| compound | space group | case | measured | method | remark | result |
|---|---|---|---|---|---|---|
| ScHfPd₆ | P4/mmm | - | - | HISS | doubtful: the average over energy may be far from the value at the Fermi level itself, and can even change the other way | N(E) within ~0.4 eV of EF 0.142 states/eV per atom |
| BaSrLaO3 | C2/c | - | - | GGA-PBEsol | - | N(E) within ~0.4 eV of EF 0.259 states/eV per atom; energy of mixing ΔE_mix (reference states: Ba₂LaO₃ and Sr₂LaO₃, both in space group Immm) 6.724 meV/atom |
| Fe3Ge | Fm-3m | - | Fe3Ge (Pm-3m): ordered moment 2.2 μB (for Fe, by magnetisation measurements) | BLYP | - | N(E) within ~0.4 eV of EF 0.916 states/eV per atom; spin polarization around the Fermi energy -13.05 %; largest single-site spin moment (m_max) 2.515 μB |
| Y2Cr3FeCo2C2 | Fmmm | - | - | HSE | not the ground state; doubtful: the cell isn't fully relaxed | N(E) within ~0.4 eV of EF 0.269 states/eV per atom; spin polarization around the Fermi energy -4.08 %; largest single-site spin moment (m_max) 3.169 μB; energy of mixing ΔE_mix (reference states: YFe₂CoC and YCr₂CoC, both in space group P4/mmm) 17.04 meV/atom |
| Nb₂WCrC₂ | P4mm | neutral tungsten-site vacancy (V_W), supercell of 24 atoms | - | r²SCAN | - | N(E) within ~0.4 eV of EF 0.456 states/eV per atom |
| Zr₂Ta₄C₅Si | Pm | niobium on the tantalum site (Nb_Ta) (6-fold site), sublattice concentration 1/8 | - | HSE | - | N(E) within ~0.4 eV of EF 0.239 states/eV per atom |
| YPd₂Si | P6₃/mmc | neutral silicon-site vacancy (V_Si), supercell of 32 atoms | - | MS1 | - | N(E) within ~0.4 eV of EF 0.497 states/eV per atom |
| CoPt₃ | Pm-3m | hafnium on the cobalt site (Hf_Co), sublattice concentration 1/8 | - | HSE | - | N(E) within ~0.4 eV of EF 0.550 states/eV per atom; spin polarization around the Fermi energy -1.42 %; net spin magnetic moment per cell 23.66 μB; largest single-site spin moment (m_max) 2.528 μB |
| ZrPdAg | P6₃/mmc | neutral silver-on-palladium antisite defect (Ag_Pd), supercell of 36 atoms | - | r2SCAN+SOC | - | N(E) within ~0.4 eV of EF 0.682 states/eV per atom |
| Ge3Sb2Se3Te3 | P1 | neutral O interstitial, 33-atom cell | - | GGA-PBEsol | - | N(E) within ~0.4 eV of EF 0.280 states/eV per atom |
| Ti2RhPdGa2 | P-6m2 | - | - | r²SCAN | - | N(E) within ~0.4 eV of EF 0.558 states/eV per atom |
| TiRh₄ZnInGa | I-4m2 | - | - | GGA-PBEsol | - | N(E) within ~0.4 eV of EF 0.386 states/eV per atom; energy of mixing ΔE_mix (reference states: TiRh₄Zn₂Ga and TiRh₄In₂Ga, both in space group P4/mmm) 2.043 meV/atom |
| W₂Ru₅Ir | I4/mmm | - | - | HSE12s | - | N(E) within ~0.4 eV of EF 0.600 states/eV per atom |
| CrFe4Rh | F-43m | neutral Rh-on-Cr antisite, 24-atom cell | - | HLE17 | - | N(E) within ~0.4 eV of EF 0.717 states/eV per atom; spin polarization around the Fermi energy -35.14 %; net spin magnetic moment per cell 60.11 μB; largest single-site spin moment (m_max) 3.766 μB |
| Pt₂Cu₃ | Pm | neutral platinum-on-copper antisite defect (Pt_Cu) (site 1 of 6), supercell of 30 atoms | - | SG4 | - | N(E) within ~0.4 eV of EF 0.646 states/eV per atom |
| Sc2NbSi2 | P4/mbm | W substituting for Nb, 1 in 6 | - | HISS | - | N(E) within ~0.4 eV of EF 0.448 states/eV per atom |
| HfCoGe | P-62m | - | - | GGA-PBEsol | - | N(E) within ~0.4 eV of EF 0.642 states/eV per atom; spin polarization around the Fermi energy 2.71 %; largest single-site spin moment (m_max) 0.227 μB |
| Hf₂TaAlC₃ | R3m | neutral aluminum-site vacancy (V_Al), supercell of 28 atoms | - | MS-PBEl | - | N(E) within ~0.4 eV of EF 0.327 states/eV per atom |
| Pd₆Sn₂P | P31m | neutral palladium-site vacancy (V_Pd) (10-fold site), supercell of 27 atoms | - | r²SCAN | - | N(E) within ~0.4 eV of EF 0.283 states/eV per atom |
| CrMoCN | P-3m1 | neutral native nitrogen interstitial (Nᵢ), supercell of 32 atoms | - | AM05 | - | N(E) within ~0.4 eV of EF 0.379 states/eV per atom |
| Ca₂Ru₃CoB₄ | P-4m2 | nitrogen on the boron site (N_B) (next to 4 Ru), sublattice concentration 1/16 | - | BEEF-vdW | - | N(E) within ~0.4 eV of EF 0.458 states/eV per atom |
| Ti₂GaC | R-3m | neutral native carbon interstitial (Cᵢ), supercell of 64 atoms | - | v2-sregTM | - | N(E) within ~0.4 eV of EF 0.395 states/eV per atom |
| Pd₃AgCu₄In₄ | P3m1 | - | - | r²SCAN | - | N(E) within ~0.4 eV of EF 0.320 states/eV per atom |
| ordered Ta₀.₇₅Nb₀.₂₅Mo | P4/mmm | vanadium on the niobium site, sublattice concentration 1/4 | - | HSE | - | N(E) within ~0.4 eV of EF 0.624 states/eV per atom |